{"formula": "GaPt", "sg": "Pnma, orthorhombic", "xc": "r²SCAN", "cell volume per atom [Å^3/atom]": 16.7}
{"formula": "Li31MnO8SeCl15", "sg": "P4mm", "xc": "r²SCAN", "cell volume per atom [Å^3/atom]": 13.5}
{"formula": "stibioclaudetite (AsO3Sb)", "xc": "r2SCAN+rVV10", "cell volume per atom [Å^3/atom]": 15.9, "expt.": "volume 16.22 Å³/atom (diffraction)"}
{"formula": "In4Mg3N6", "sg": "P-3m1, trigonal", "xc": "r²SCAN", "cell volume per atom [Å^3/atom]": 13.9}